Task: estimate the r²SCAN result for LiCu2Si (space group Fm-3m, no. 225).
Answer: cell volume per atom 11.6 Å³ per atom
In experiments on it, the volume is 12.04 Å³/atom (diffraction).